DFT results

formula  space group  case  theory  remark  result  lab value
tetragonal Ba2Ag  I4/mcm, no. 140  -  HSE06 hybrid DFT  -  elastic constant C33 26.56 GPa; elastic constant C44 4.13 GPa; Poisson's ratio (Hill average) 0.293; longitudinal speed of sound in a polycrystal 2.213 km/s; transverse speed of sound in a polycrystal 1.197 km/s; elastic Debye temperature 111.0 K  -
cubic Pt6Ag2B  Fm-3m, no. 225  -  DFT (PBEsol)  -  bulk modulus 231 GPa  -
trigonal Ti2S  P-3m1, no. 164  -  r2SCAN+SOC  doubtful  mean Fermi velocity 2.260 10⁵ m/s  -
monoclinic In3SbS3  Cm, no. 8  -  HSE06 hybrid DFT  -  calculated smallest direct gap 0.751 eV  -
chalcopyrite CdGeP2  I-42d, no. 122  +1% equibiaxial strain in (001)  HSE06 hybrid DFT  -  calculated band gap 1.58 eV  unstrained CdGeP2 (I-42d): band gap = 1.8 eV
tetragonal Mn2CuGe  P4/mmm, no. 123  -  N12  -  density of states within about 0.2 eV of the Fermi level 0.526 states/eV per atom; mean Fermi velocity 3.124 10⁵ m/s; spin polarisation near the Fermi level -20.32 %; largest spin moment on one atom 2.429 μB  -
tetragonal CaC4S4  I41/amd, no. 141  -  RS-DDH  -  calculated band gap 2.83 eV  -
monoclinic Na2YBiTe2Se2  P2/m, no. 10  -  DFT-LDA  -  mean electron mass 0.19 m_e  -
tetragonal BaPdRhGe2  I-4m2, no. 119  -  optB86b-vdW  doubtful: it relaxed to a cell whose proportions differ from the given one's by over 8%  energy of formation -0.68 eV/atom  -
rhombohedral InGa4PAs4  R3m, no. 160  +0.75% equibiaxial strain in (0001)  HSE06 hybrid DFT  -  calculated smallest direct gap 0.868 eV; energy relative to the unstrained cell 1.304 meV/atom; mean in-plane stress, positive in tension 1.170 GPa  -
Sc2NbVO7  Cm  -  PET-OMat-S (machine-learned potential)  -  lowest optical phonon at the zone centre (negative if imaginary) 85.46 cm⁻¹  -
orthorhombic SrPdNi  Imma, no. 74  -  SevenNet-0 (machine-learned potential)  -  bulk modulus 68 GPa  -
rhombohedral NaScBi2O6  R3, no. 146  +1.5% equibiaxial strain in (0001)  N12  doubtful  mean electronic relative permittivity 6.605; long-wavelength refractive index (mean over directions) 2.570  -
CoNi2Cu  P4/mmm  -  HSE06 hybrid DFT  -  density of states within about 0.2 eV of the Fermi level 0.291 states/eV per atom; spin polarisation near the Fermi level -35.76 %; largest spin moment on one atom 2.268 μB  -
monoclinic GaAl3P2Sb2  Cm, no. 8  -  DFT (PBEsol)  -  calculated smallest direct gap 0.664 eV  -
cubic WIr3  Pm-3m, no. 221  -  r2SCAN meta-GGA  -  density 21.79 g/cm³; mean distance to the nearest neighbour 2.736 Å; lattice constant a 3.870 Å; mean distance from the W site to its 12 nearest neighbours 2.736 Å  -